Compound  Space group  System  measured  Method  Result
YSc2InN4  I-4m2  -  -  GGA-PBEsol  a 4.626 Å; c-axis lattice parameter 9.233 Å; crystal density 5.878 g/cm³; mean distance to the closest neighbouring atom 2.237 Å
ZrVP  Pnma  (100) plane strained biaxially by -1.5%  ZrVP (Pnma): a = 6.602, b = 3.538, c = 7.908 Å (diffraction, on the paper's own axes)  r²SCAN  a 6.684 Å; b 3.463 Å; c-axis lattice parameter 7.777 Å; crystal density 6.389 g/cm³; mean distance to the closest neighbouring atom 2.496 Å; shortest center-to-vertex distance in the V coordination polyhedron 2.415 Å
PbCd$_5$Se$_6$  P3m1  (0001) plane strained biaxially by +2.4%  -  GGA-PBE  a 4.516 Å; c-axis lattice parameter 21.91 Å; crystal density 5.335 g/cm³; mean distance to the closest neighbouring atom 2.733 Å; shortest center-to-vertex distance in the Pb coordination polyhedron 2.924 Å; longest Pb bond length in the first coordination shell 3.117 Å
CuIn$_2$SnO$_6$  P$\bar{6}$m2  pressurized to 20 GPa  -  r²SCAN  a 3.435 Å; c-axis lattice parameter 11.17 Å; crystal density 7.388 g/cm³; mean distance to the closest neighbouring atom 1.957 Å; shortest center-to-vertex distance in the Cu coordination polyhedron 1.867 Å; longest Cu bond length in the first coordination shell 1.983 Å
Tl$_2$LiInCl$_6$  P$\bar{3}$m1  -  -  GGA-PBE  a 7.227 Å; c-axis lattice parameter 6.371 Å; crystal density 4.283 g/cm³; mean distance to the closest neighbouring atom 2.707 Å; shortest center-to-vertex distance in the In coordination polyhedron 2.540 Å; longest In bond length in the first coordination shell 2.540 Å
LiZr$_2$S$_4$  C2/m  -  -  r²SCAN  a 14.04 Å; b 3.623 Å; c-axis lattice parameter 6.288 Å; crystal density 3.675 g/cm³; mean distance to the closest neighbouring atom 2.573 Å; angle β between the conventional lattice vectors a and c 116.2 °
Hf$_4$ZrC$_2$N$_3$  Imm2  (001) plane strained biaxially by +3%  -  GGA-PBE  a 3.349 Å; b 4.725 Å; c-axis lattice parameter 16.00 Å; crystal density 11.43 g/cm³; mean distance to the closest neighbouring atom 2.297 Å; shortest center-to-vertex distance in the N coordination polyhedron 2.273 Å
HfSnSi$_2$O$_8$  I$\bar{4}$m2  -  -  GGA-PBE  a 6.626 Å; c-axis lattice parameter 6.066 Å; crystal density 6.002 g/cm³; mean distance to the closest neighbouring atom 1.731 Å
LiLaBi$_2$  P4/nmm  +0.75% [110] uniaxial strain  -  r²SCAN  a 4.527 Å; c-axis lattice parameter 11.23 Å; crystal density 8.139 g/cm³; mean distance to the closest neighbouring atom 3.083 Å; shortest center-to-vertex distance in the Li coordination polyhedron 2.879 Å; longest Li bond length in the first coordination shell 3.680 Å
kagome iron monogermanide  -  ferromagnetic  FeGe (P6/mmm): a = 4.998, c = 4.051 Å (single crystal, 293 K, single-crystal X-ray diffraction)  GGA-PBE  a 4.960 Å; c-axis lattice parameter 4.051 Å; crystal density 7.415 g/cm³; mean distance to the closest neighbouring atom 2.480 Å
Sc4AlN5  R-3m  -1% uniaxial strain along [11-20]  -  GGA-PBE  a 3.141 Å; c-axis lattice parameter 38.38 Å; crystal density 4.233 g/cm³; mean distance to the closest neighbouring atom 2.198 Å; shortest center-to-vertex distance in the Al coordination polyhedron 2.120 Å; longest Al bond length in the first coordination shell 2.159 Å
Au$_5$Sb  R32  (0001) plane strained biaxially by -0.8%  -  GGA-PBEsol  a 5.143 Å; crystal density 16.97 g/cm³; mean distance to the closest neighbouring atom 2.896 Å; shortest center-to-vertex distance in the Sb coordination polyhedron 2.934 Å; longest Sb bond length in the first coordination shell 2.970 Å
WMoTe$_4$  Cm  -  -  rev-vdW-DF2  a 14.28 Å; b 3.542 Å; c-axis lattice parameter 6.135 Å; crystal density 8.548 g/cm³; mean distance to the closest neighbouring atom 2.733 Å; angle β between the conventional lattice vectors a and c 98.25 °
In$_3$AlGaAs$_5$  Cm  +1% [010] uniaxial strain  -  GGA-PBEsol  a 21.70 Å; b 4.223 Å; c-axis lattice parameter 5.888 Å; crystal density 5.217 g/cm³; mean distance to the closest neighbouring atom 2.513 Å; shortest center-to-vertex distance in the Al coordination polyhedron 2.453 Å
YRu$_3$AlSi  P6$_3$/mmc  -  -  GGA-PBE  a 5.529 Å; c-axis lattice parameter 7.529 Å; crystal density 7.452 g/cm³; mean distance to the closest neighbouring atom 2.588 Å
dysprosium orthoaluminate  R$\bar{3}$c  -  DyAlO3 (perovskite, Pnma): density 7.702 g/cm³ (from unit-cell volume)  GGA-PBE  a 5.313 Å; c-axis lattice parameter 12.78 Å; crystal density 7.573 g/cm³; mean distance to the closest neighbouring atom 1.979 Å
GeSi3O8  R3m  -  -  GGA-PBE  a 5.362 Å; c-axis lattice parameter 26.36 Å; crystal density 2.162 g/cm³; mean distance to the closest neighbouring atom 1.623 Å
Cu$_2$NiSn  F$\bar{4}$3m  -  -  GGA-PBE  a 6.073 Å; crystal density 9.032 g/cm³; mean distance to the closest neighbouring atom 2.630 Å
Li$_2$Be$_2$CTe  P4mm  pressurized to 15 GPa  -  GGA-PBE  a 3.257 Å; c-axis lattice parameter 6.180 Å; crystal density 4.344 g/cm³; mean distance to the closest neighbouring atom 2.038 Å; volume change -16.71 %
CSi$_5$  P$\bar{6}$m2  (0001) plane strained biaxially by +0.5%  -  r²SCAN  a 3.594 Å; c-axis lattice parameter 18.04 Å; crystal density 2.508 g/cm³; mean distance to the closest neighbouring atom 2.135 Å; shortest center-to-vertex distance in the Si coordination polyhedron 1.927 Å; longest Si bond length in the first coordination shell 2.354 Å
InTe  I4/mcm  +2% biaxial strain in the (001) plane  unstrained InTe (I4/mcm): density 6.29 g/cm³ (298 K); unstrained InTe (TlSe type (B37), I4/mcm): a = 8.42, c = 7.12 Å  GGA-PBEsol  a 8.499 Å; c-axis lattice parameter 6.977 Å; crystal density 6.390 g/cm³; mean distance to the closest neighbouring atom 2.994 Å; shortest center-to-vertex distance in the Te coordination polyhedron 2.829 Å; longest Te bond length in the first coordination shell 2.829 Å
WMoO$_6$  P2$_1$  -  -  GGA-PBEsol  a 3.896 Å; b 7.483 Å; c-axis lattice parameter 7.648 Å; crystal density 5.596 g/cm³; mean distance to the closest neighbouring atom 1.770 Å; angle β between the conventional lattice vectors a and c 90.07 °
WCrSe4  P-6m2  -  -  rev-vdW-DF2  a 3.254 Å; c-axis lattice parameter 12.91 Å; crystal density 7.738 g/cm³; mean distance to the closest neighbouring atom 2.489 Å
Al$_3$InN$_4$  Cm  -1.5% [010] uniaxial strain  -  r²SCAN  a 11.81 Å; b 3.154 Å; c-axis lattice parameter 5.600 Å; crystal density 4.536 g/cm³; mean distance to the closest neighbouring atom 1.911 Å; shortest center-to-vertex distance in the In coordination polyhedron 2.079 Å
Y$_2$GaSn$_2$As  Amm2  -2.4% [100] uniaxial strain  -  GGA-PBE  a 6.019 Å; b 4.442 Å; c-axis lattice parameter 10.74 Å; crystal density 6.474 g/cm³; mean distance to the closest neighbouring atom 2.962 Å; shortest center-to-vertex distance in the Y coordination polyhedron 2.928 Å
LuScSi$_2$O$_7$  C2  (001) plane strained biaxially by -3%  -  GGA-PBEsol  a 6.397 Å; b 8.358 Å; c-axis lattice parameter 4.834 Å; crystal density 5.082 g/cm³; mean distance to the closest neighbouring atom 1.715 Å; shortest center-to-vertex distance in the Si coordination polyhedron 1.620 Å
CoAg  Cmmm  -  -  GGA-PBEsol  a 2.789 Å; b 4.410 Å; c-axis lattice parameter 4.507 Å; crystal density 9.994 g/cm³; mean distance to the closest neighbouring atom 2.609 Å
In$_4$Te$_2$SeS  P3m1  -  -  PBE+D3(BJ)  a 4.136 Å; c-axis lattice parameter 16.71 Å; crystal density 5.539 g/cm³; mean distance to the closest neighbouring atom 2.715 Å
MgCd$_2$ZnO$_4$  Amm2  -  -  GGA-PBEsol  a 3.370 Å; b 6.722 Å; c-axis lattice parameter 9.791 Å; crystal density 5.667 g/cm³; mean distance to the closest neighbouring atom 2.032 Å; shortest center-to-vertex distance in the O coordination polyhedron 1.979 Å
Mg2SnPCl3  #123  -  -  GGA-PBE  a 5.440 Å; c-axis lattice parameter 5.636 Å; crystal density 3.033 g/cm³; mean distance to the closest neighbouring atom 2.720 Å
TaVS5  Pm  -  -  GGA-PBE  a 4.633 Å; b 4.436 Å; c-axis lattice parameter 7.608 Å; crystal density 4.189 g/cm³; mean distance to the closest neighbouring atom 2.326 Å; angle β between the conventional lattice vectors a and c 96.00 °
InAlAsSb  P3m1  -  -  GGA-PBE  a 4.378 Å; c-axis lattice parameter 7.181 Å; crystal density 4.716 g/cm³; mean distance to the closest neighbouring atom 2.588 Å